{"compound": "Co1 Cu5 Sn6", "space_group": "#164", "method": "PET-OMat-S (machine-learned potential)", "remark": "without LO-TO splitting", "highest phonon wavenumber at q = 0 (without LO–TO splitting) [1/cm]": 228}
{"compound": "Cd2 I1 Sb1", "space_group": "#166", "method": "MACE-MPA-0 (machine-learned potential)", "remark": "without LO-TO splitting", "highest phonon wavenumber at q = 0 (without LO–TO splitting) [1/cm]": 94}
{"compound": "Bi1 Na1 S2", "space_group": "#166", "system": "biaxial ε_∥ = -1.5%, (0001) plane", "method": "PET-OMAD-S (machine-learned potential)", "remark": "without LO-TO splitting", "highest phonon wavenumber at q = 0 (without LO–TO splitting) [1/cm]": 268}
{"compound": "zincblende AlAs", "system": "-1% [111] uniaxial strain", "method": "GGA-PBE", "remark": "without LO-TO splitting", "highest phonon wavenumber at q = 0 (without LO–TO splitting) [1/cm]": 350, "experiment": "unstrained AlAs (zinc blende, F-43m): highest zone-centre phonon = 363 cm⁻¹ (Raman)"}